Simulation summary

orthorhombic Cu2FeSiTe4 (Fmm2, no. 42) (under biaxial strain of +1.6% in the (001) plane) was studied in PBEsol, where its net moment equals 0.0 μB per atom.

Within optB86b-vdW, cubic Ba2SnRuO6 (Fm-3m, no. 225) is found to have a net moment of 0.2 μB per atom.

Ce3Sn (Pm-3m) was studied in r2SCAN, where its net moment equals 1.0 μB per atom.

Within HSE06, a two-dimensional crystal of iron dichloride is found to have a net moment of 1.3 μB per atom.

rhombohedral CaFe2Al2O7 (R-3c, no. 167) was studied in r2SCAN, where its net moment equals 0.0 μB per atom.

Fe3Li3Se4 (Cm) (-1.5% biaxial strain in the (001) plane) was studied in PBEsol, where its net moment equals 0.3 μB per atom.

Within RPBE, tetragonal BiCo6InN2 (P4/mmm, no. 123) is found to have a net moment of 0.6 μB per atom.

Within AM05, tetragonal MnPd2Sb (P4/mmm, no. 123) (collinear AFM, moments changing sign from one (001) plane to the next) is found to have a net moment of 0.0 μB per atom. Measurements on MnPd2Sb (L2_1 Heusler, Fm-3m) find a saturation moment per atom of 1.1 μB.

Within LDA, orthorhombic HFeSe2 (Pnnm, no. 58) is found to have a net moment of 0.2 μB per atom.

monoclinic PdNi2 (C2/c, no. 15) (under biaxial strain of +0.8% in the (010) plane) was studied in PBEsol, where its net moment equals 0.6 μB per atom.

Within r2SCAN, monoclinic gadolinium sesquioxide (C2/m, no. 12) (under biaxial strain of -2.4% in the (001) plane) is found to have a net moment of 2.8 μB per atom.

Within LDA, CdVO3 (Cmcm) (started as Cmcm) is found to have a net moment of 0.2 μB per atom. In experiments on CdVO3 (Pnma), the net moment is 0.2 μB/atom (roughly, at 2 K, by SQUID magnetometry, on a polycrystal).

A two-dimensional crystal of nickelous chloride (biaxially strained in plane by -1.2%) was studied in PBE+U, where its net moment equals 0.7 μB per atom.

3C-barium ruthenium trioxide was studied in r2SCAN, where its net moment equals 0.5 μB per atom. Experiment gives it a saturation moment per atom of 0.16 μB (3C cubic perovskite).

Within PBEsol, cubic CoFe (Pm-3m, no. 221) (uniaxial [111] strain of -2%) is found to have a net moment of 2.2 μB per atom. In experiments on unstrained Fe0.5Co0.5 (Pm-3m), the saturation moment per atom is 2.42 μB (magnetization).

Within PBE, monoclinic MnFeGaAs (P21, no. 4) (under biaxial strain of +2.25% in the (010) plane) is found to have a net moment of 0.8 μB per atom.

tetragonal V3Au2Zn (I-42d, no. 122) was studied in PBE, where its net moment equals 0.0 μB per atom.

trigonal InScMn2O6 (P-3m1, no. 164) was studied in LAK, where its net moment equals 0.8 μB per atom.

Within PBE, orthorhombic Mn4Se3Te (Pmm2, no. 25) (uniaxial [100] strain of -3.6%) is found to have a net moment of 0.0 μB per atom.

Within PBEsol, Fe2Pt3Pd3 (P4mm) is found to have a net moment of 1.1 μB per atom.

Within PBEsol, MnNiSSe (Pmc21) (-1% uniaxial strain along [100]) is found to have a net moment of 0.8 μB per atom.

Within PBE, CoCu2Pd3In6 (P2/m) is found to have a net moment of 0.0 μB per atom.

Within PBEsol, MgFeO3 (R-3) (+2% biaxial strain in the (0001) plane) is found to have a net moment of 0.4 μB per atom.

cubic LaScFe4 (F-43m, no. 216) (uniaxial [001] strain of +3%) was studied in RPBE, where its net moment equals 1.3 μB per atom.